DFT (r2SCAN) predicts that tetragonal CrRu$_{5}$Si$_{4}$ (space group P4/mmm) (remark: not the ground state) has a volume of 12.6 Å³/atom. DFT (r2SCAN) predicts that Ru4CoIr7 (space group C2) has a volume of 13.7 Å³/atom. PET-MAD-S 1.6 (machine-learned potential) gives Zr4MoW3Si4 (space group C2/m) a volume of 17.1 Å³/atom. DFT (r2SCAN) predicts that La4As3N (space group Pm-3m) has a volume of 27.3 Å³/atom. DFT (PBEsol) gives tetragonal CrNiN$_{2}$ (space group I$\bar{4}$2d) (remark: doubtful) a volume of 9.8 Å³/atom. DFT (PBEsol) gives MgFe3O4 (space group Pm-3m) a volume of 9.6 Å³/atom. DFT (r2SCAN) gives Be3HgZn2Te6 (space group Cm) a volume of 26.6 Å³/atom. Experiment gives Cu2ZnSnS4 (I-4) a volume of 20.02 Å³/atom (293 K, diffraction). r2SCAN+SOC predicts that orthorhombic CZTS (space group Pmc2$_{1}$) has a volume of 19.9 Å³/atom. DFT (r2SCAN) predicts that orthorhombic barium hafnium sulfide (space group Cmcm) has a volume of 26.4 Å³/atom. DFT (PBEsol) predicts that tetragonal La$_{2}$Pt$_{2}$Mg (space group P4/mbm) has a volume of 23.9 Å³/atom. DFT (PBEsol) predicts that InGa2PSb2 (space group Cm) has a volume of 27.2 Å³/atom. DFT (PBEsol) predicts that cubic Ta$_{3}$MoC$_{4}$ (space group Pm$\bar{3}$m) has a volume of 10.7 Å³/atom. PET-OMat-S+D3(BJ) (machine-learned potential) predicts that ScBr2I (space group C2/m) has a volume of 32.8 Å³/atom. rev-vdW-DF2 gives rhombohedral ordered Zr$_{0.75}$Ti$_{0.25}$Se$_{2}$ (space group R$\bar{3}$m) a volume of 25.5 Å³/atom. MACE-MPA-0 (machine-learned potential) predicts that Co2Zn2SnSi (space group Amm2) has a volume of 15.4 Å³/atom. DFT (PBEsol) predicts that Sr2SnSbP (space group Cm) has a volume of 30.2 Å³/atom. Experimentally, ScVO4 (I41/amd) has a volume of 11.79 Å³/atom (296 K, diffraction). PBEsol+U gives zircon-type scandium vanadate (space group I4$_{1}$/amd) a volume of 11.6 Å³/atom. DFT (r2SCAN) predicts that tetragonal FrNaTe (space group P4/nmm) has a volume of 41.8 Å³/atom. PET-OMat-S (machine-learned potential) gives hexagonal Ti$_{4}$SnC$_{2}$Se (space group P$\bar{6}$m2) a volume of 14.3 Å³/atom. DFT-LDA predicts that tetragonal YNbSe$_{4}$ (space group I4$_{1}$/a) has a volume of 24.9 Å³/atom. DFT (PBEsol) gives rhombohedral Ta$_{7}$Cr$_{6}$ (space group R$\bar{3}$m) a volume of 14.9 Å³/atom. DFT (r2SCAN) gives monoclinic Au$_{4}$AgIn (space group C2/m) a volume of 18.1 Å³/atom. DFT (PBEsol) gives Zr2Ni2GeSb (space group I-42d) a volume of 17.5 Å³/atom. DFT (PBEsol) gives tetragonal YPd$_{5}$Al$_{2}$ (space group I4/mmm) a volume of 15.4 Å³/atom.